First-principles data

thiospinel nickel cobalt sulfide (-1.5% axial strain in the [001] direction) was studied in DFT-PBEsol, where its density equals 5.235 g cm⁻³, its average nearest-neighbour interatomic distance equals 2.153 Å, its shortest Co nearest-neighbour distance equals 2.208 Å, its first-shell Co bond distance (max.) equals 2.219 Å and its average lateral strain equals 0.479 %.
cubic Laves phase Pd2Sr in Fd-3m was studied in DFT-r2SCAN, where its density equals 8.193 g cm⁻³, its average nearest-neighbour interatomic distance equals 2.942 Å, its lattice parameter a equals 7.869 Å and its ⟨d_NN⟩ (Sr site, 16-fold coordination) equals 3.298 Å. In the lab, Pd2Sr (Fd-3m) shows a density of 8.474 g/cm³ (Cu2Mg type (C15)) and a = 7.826 Å (diffraction).
Within DFT-PBEsol, Ge3SiO8 in R-3 is found to have a density of 6.211 g cm⁻³, an average nearest-neighbour interatomic distance of 1.845 Å, a lattice parameter a of 6.515 Å, a lattice constant c of 8.159 Å and a ⟨d_NN⟩ (Ge site, 6-fold coordination) of 1.925 Å.
Sn4CdSSe4 in Imm2 was studied in DFT-PBE, where its density equals 5.584 g cm⁻³, its average nearest-neighbour interatomic distance equals 2.766 Å, its lattice parameter a equals 4.264 Å, its b equals 29.55 Å, its lattice constant c equals 4.415 Å and its ⟨d_NN⟩ (Sn site, 4-fold coordination) equals 2.952 Å.
Within DFT-r2SCAN, LiCuGa2Se4 in I-4 is found to have a density of 4.863 g cm⁻³, an average nearest-neighbour interatomic distance of 2.432 Å, a lattice parameter a of 5.699 Å, a lattice constant c of 11.06 Å and a ⟨d_NN⟩ (Li site, 4-fold coordination) of 2.498 Å.
NaLiSbNbS6 in R3 was studied in DFT-PBE, where its density equals 2.850 g cm⁻³, its average nearest-neighbour interatomic distance equals 2.486 Å, its lattice parameter a equals 6.367 Å, its lattice constant c equals 21.76 Å and its ⟨d_NN⟩ (Sb site, 3-fold coordination) equals 2.469 Å.
Within DFT-PBE, Ga3Al2As4Bi in R3m is found to have a density of 5.042 g cm⁻³, an average nearest-neighbour interatomic distance of 2.513 Å, a lattice parameter a of 4.152 Å, a lattice constant c of 51.07 Å and a ⟨d_NN⟩ (Bi site, 4-fold coordination) of 2.695 Å.
Within DFT-PBEsol, CdZnSiO4 in Pmc21 is found to have a density of 6.412 g cm⁻³, an average nearest-neighbour interatomic distance of 1.902 Å, a lattice parameter a of 2.845 Å, a b of 5.182 Å, a lattice constant c of 9.482 Å and a ⟨d_NN⟩ (Si site, 6-fold coordination) of 1.833 Å.